Simulation summary

When Hg4Te3Se (space group P-43m) is calculated with DFT-LDA, the compression modulus is 49 GPa.

When Cd3SeTe2 (space group Imm2) is calculated with DFT (PBEsol), the compression modulus is 45 GPa.

Measurements on NiAl (Pm-3m) find a bulk modulus of 166 GPa. We ran EAM (force field) on B2 NiAl and found that its compression modulus is 162 GPa.

In the lab, ZnS (F-43m) shows a bulk modulus of 77.1 GPa (sphalerite, 298 K, adiabatic, from single-crystal constants). We ran PBE+D3(BJ) on cubic ZnS and found that its compression modulus is 76 GPa.

In the lab, NbN (hexagonal epsilon-NbN, P63/mmc) shows a bulk modulus of 373.3 GPa (ceramic, 300 K, ultrasonic interferometry). When NbN (space group I4_1md) is calculated with r2SCAN meta-GGA, the compression modulus is 332 GPa.

We ran MACE-MPA-0 (machine-learned potential) on WCrP4 (space group Cm) and found that its compression modulus is 156 GPa.

In the lab, Ti (P63/mmc) shows a bulk modulus of 108 GPa (polycrystal, annealed, commercial purity). We ran r2SCAN meta-GGA on fcc Ti and found that its compression modulus is 112 GPa.

When B2 YIr is calculated with rVV10, the compression modulus is 128 GPa.

We ran PET-OMat-S (machine-learned potential) on Hf5SiN8 (space group F-43m) and found that its compression modulus is 214 GPa.

We ran MACE-MPA-0 (machine-learned potential) on Al2Sc5N7 (space group I-4m2) and found that its compression modulus is 153 GPa.

We ran PET-MAD-S 1.6+D3(BJ) (machine-learned potential) on ZrSiC2 (space group R3m) (remark: doubtful: the cell is unstable against strain in DFT) and found that its compression modulus is 159 GPa.

Experiment gives Mg2Ge (Fm-3m) a bulk modulus of 54.6 GPa (Voigt average from measured stiffnesses). When antifluorite Mg2Ge (space group Fm-3m) is calculated with DFT (PBEsol), the compression modulus is 53 GPa.

We ran CHGNet 0.3.0 (machine-learned potential) on HfCd2 (space group Fd-3m) and found that its compression modulus is 136 GPa.

In the lab, PtAs2 (Pa-3) shows a bulk modulus of 224 GPa (cubic pyrite, powder, synchrotron X-ray diffraction in diamond anvil cell). When PtAs2 (space group Pa-3) is calculated with PET-OMAD-S (machine-learned potential), the compression modulus is 143 GPa.

In the lab, MgS (Fm-3m) shows a bulk modulus of 78.9 GPa. When rock-salt MgS (space group Fm-3m) is calculated with PET-OMat-S (machine-learned potential), the compression modulus is 71 GPa.

When GeSiO3 (space group Pm-3m) is calculated with DFT (PBE), the compression modulus is 221 GPa.

When Mn2Co3Pt3 (space group P-4m2) is calculated with MACE-MPA-0 (machine-learned potential), the compression modulus is 203 GPa.

We ran PET-OMAD-S (machine-learned potential) on Zn7SSe6 (space group Imm2) and found that its compression modulus is 64 GPa.

When HfZr2O6 (space group C2) is calculated with PET-OMat-S (machine-learned potential), the compression modulus is 30 GPa.

We ran MACE-MPA-0 (machine-learned potential) on CoZnAl (space group F-43m) and found that its compression modulus is 109 GPa.

We ran BLYP on CsCl-type AlRh and found that its compression modulus is 167 GPa.

We ran PET-OMat-S (machine-learned potential) on ordered GaP0.5As0.5 (space group R3m) (on the lattice of In2PAs) and found that its compression modulus is 17 GPa.

When MoSi2 (I4/mmm) is measured, the bulk modulus is 210 GPa. When C40 MoSi2 is calculated with r2SCAN meta-GGA, the compression modulus is 222 GPa.

We ran MACE-MPA-0 (machine-learned potential) on NbOsO4 (space group Cmmm) and found that its compression modulus is 215 GPa.

When HfN (Fm-3m) is measured, the bulk modulus is 260 GPa. When B1 HfN is calculated with DFT (PBEsol), the compression modulus is 288 GPa.

We ran SevenNet-l3i5 (machine-learned potential) on ScHf3Al12 (space group P4mm) and found that its compression modulus is 99 GPa.

We ran MACE-MPA-0 (machine-learned potential) on Pb2Sn2SeTe3 (space group Pmmm) and found that its compression modulus is 39 GPa.

We ran PET-OMat-S (machine-learned potential) on RuNi2AgAl4 (space group P4/mmm) and found that its compression modulus is 150 GPa.

When MnGeO3 (space group R3c) is calculated with PET-OMat-S (machine-learned potential), the compression modulus is 165 GPa.

When In6N5P (space group Cm) is calculated with GFN1-xTB (tight binding), the compression modulus is 72 GPa.

We ran DFT (PBE) on NaSbF6 (space group Fm-3m) and found that its compression modulus is 25 GPa.

When Ge3C5 (space group P-43m) is calculated with DFT (PBE), the compression modulus is 207 GPa.